Calculated properties

- Be2PN3 (space group Cmc21), at 10 GPa: r2SCAN lattice constant a 8.313 Å, lattice constant b 4.806 Å, lattice constant c 4.507 Å, density 3.357 g/cm³, mean distance to the nearest neighbour 1.643 Å, shortest distance from P to its first shell of neighbours 1.595 Å [measured: Be2PN3 (Cmc21): a = 8.461, b = 4.878, c = 4.569 Å (powder X-ray diffraction, on the paper's own axes)]
- sodium beryllium phosphide (NaBeP) (space group P4/nmm): HSE06 lattice constant a 3.749 Å, lattice constant c 6.679 Å, density 2.228 g/cm³, mean distance to the nearest neighbour 2.460 Å
- cadmium mercury zinc selenide (Cd2Hg2ZnSe5) (space group Cm), +0.75% (001) biaxial strain: r2SCAN lattice constant a 14.29 Å, lattice constant b 4.304 Å, lattice constant c 10.48 Å, density 6.462 g/cm³, mean distance to the nearest neighbour 2.584 Å, shortest distance from Cd to its first shell of neighbours 2.649 Å
- B2 cesium iodide: r2SCAN lattice constant a 4.614 Å, density 4.393 g/cm³, mean distance to the nearest neighbour 3.996 Å, shortest distance from Cs to another atom 3.996 Å [measured: a = 4.56 Å (CsCl type), density = 4.51 g/cm³ (298 K, unactivated)]
- sodium mercury bromide (Na2HgBr4) (space group Cmmm): r2SCAN lattice constant a 8.427 Å, lattice constant b 11.86 Å, lattice constant c 4.143 Å, density 4.540 g/cm³, mean distance to the nearest neighbour 2.876 Å, mean distance from Br to its 4 nearest neighbours 2.920 Å
- Ge2SiN4 (space group Imma): r2SCAN lattice constant a 5.679 Å, lattice constant b 5.707 Å, lattice constant c 8.055 Å, density 5.837 g/cm³, mean distance to the nearest neighbour 1.892 Å, shortest distance from Si to its first shell of neighbours 1.889 Å
- Sr3Ti2SnO9 (space group P-3m1): HSE06 lattice constant a 5.581 Å, lattice constant c 6.845 Å, density 5.588 g/cm³, mean distance to the nearest neighbour 2.112 Å
- Al2ZrSr2BaO9 (space group P-3m1), -0.5% (0001) biaxial strain: r2SCAN lattice constant a 5.547 Å, lattice constant c 6.879 Å, density 5.451 g/cm³, mean distance to the nearest neighbour 2.087 Å, shortest distance from Zr to its first shell of neighbours 2.071 Å, longest distance from Zr to its first shell of neighbours 2.071 Å
- TiNbWRu intermetallic (space group Pmmm): r2SCAN lattice constant a 3.144 Å, lattice constant b 4.433 Å, lattice constant c 4.508 Å, density 11.25 g/cm³, mean distance to the nearest neighbour 2.718 Å
- hexagonal FeInO3, at 3 GPa: r2SCAN (remark: not the ground state) lattice constant a 3.339 Å, lattice constant c 12.11 Å, density 6.209 g/cm³, mean distance to the nearest neighbour 2.006 Å, shortest distance from Fe to its first shell of neighbours 1.928 Å, longest distance from Fe to its first shell of neighbours 1.994 Å [measured: FeInO3 (P63/mmc) at ambient pressure: a = 3.327, c = 12.175 Å (296 K, diffraction)]
- TaMo5 intermetallic (space group Cmmm), +1% (001) biaxial strain: r2SCAN lattice constant a 4.528 Å, lattice constant b 9.617 Å, lattice constant c 4.450 Å, density 11.32 g/cm³, mean distance to the nearest neighbour 2.731 Å, shortest distance from Mo to its first shell of neighbours 2.719 Å
- Sc2ZnSnO6 (space group R3), -1% uniaxial strain along [0001]: r2SCAN lattice constant a 5.318 Å, lattice constant c 14.13 Å, density 5.328 g/cm³, mean distance to the nearest neighbour 2.034 Å, shortest distance from Sn to its first shell of neighbours 2.027 Å, longest distance from Sn to its first shell of neighbours 2.132 Å
- sodium scandium bismuth oxide (NaScBi2O6) (space group R3): r2SCAN lattice constant a 5.604 Å, lattice constant c 15.48 Å, density 6.885 g/cm³, mean distance to the nearest neighbour 2.134 Å, shortest distance from Bi to its first shell of neighbours 2.091 Å, longest distance from Bi to its first shell of neighbours 2.416 Å
- GeSi2C2Sn (space group I-4m2): PBEsol lattice constant a 3.475 Å, lattice constant c 15.21 Å, density 4.910 g/cm³, mean distance to the nearest neighbour 2.072 Å
- HfTaPt10 (space group C2/m): r2SCAN lattice constant a 7.896 Å, lattice constant b 8.041 Å, lattice constant c 6.258 Å, density 20.35 g/cm³, mean distance to the nearest neighbour 2.750 Å, β of the conventional cell 108.4 °
- LiNbO2 (lithium niobite) (space group P63/mmc): r2SCAN lattice constant a 2.903 Å, lattice constant c 10.44 Å, density 5.748 g/cm³, mean distance to the nearest neighbour 2.118 Å, shortest distance from Li to its first shell of neighbours 2.112 Å, longest distance from Li to its first shell of neighbours 2.112 Å [measured: a = 2.9, c = 10.46 Å (experimental value quoted from earlier work)]